Computed values

LuVGe [#139]
functional: r2SCAN
average volume per atom: 19 Å^3/atom

half-Heusler GdPtSb
functional: r2SCAN
shear modulus μ: 48.6 GPa
elastic modulus (E): 126 GPa

2H-LiNbSe2
functional: r2SCAN
average volume per atom: 18 Å^3/atom

Mn2RhS4 [#74]
functional: r2SCAN+rVV10
average volume per atom: 18 Å^3/atom

lambda-manganese(IV) oxide
functional: B3LYP
average volume per atom: 11 Å^3/atom
experiment: MnO2 (P42/mnm): volume 9.25 Å³/atom (diffraction)

Sr2PbSnS4 [#10]
functional: r2SCAN+rVV10
density: 4.93 g/cm^3
energy relative to competing phases: 64 meV atom⁻¹
E_coh per atom: 4.33 eV per atom

KCu(CN)2 [#166]
functional: r2SCAN
magnetization M: 0.0 Bohr magnetons per atom

MnS [P-3m1]
functional: r2SCAN+rVV10
average volume per atom: 20 Å^3/atom
experiment: MnS (F-43m): volume 21.95 Å³/atom (diffraction)

Zr2MnOs [#225]
functional: r2SCAN
formation energy per atom: -0.3 eV per atom

TiCoP [#62]
functional: r2SCAN
density: 6.36 g/cm^3
energy relative to competing phases: -153 meV atom⁻¹
E_coh per atom: 5.40 eV per atom
DOS(EF): 0.17 per eV per atom

BeB2O4 [#36]
functional: r2SCAN
magnetization M: 0.0 Bohr magnetons per atom

TiCu4Be [Cmc21]
functional: r2SCAN
shear modulus μ: 76 GPa
elastic modulus (E): 196 GPa

Pr6O8(O2) [#1]
functional: r2SCAN
average volume per atom: 16 Å^3/atom

Fe2SbSe4Cl [#15]
functional: r2SCAN+rVV10
formation energy per atom: -0.4 eV per atom

CsCr2F6 [#12]
functional: r2SCAN+U
calculated smallest direct gap: 0.23 eV

LiAlSiS4 [Pc]
functional: r2SCAN+rVV10
magnetization M: 0.0 Bohr magnetons per atom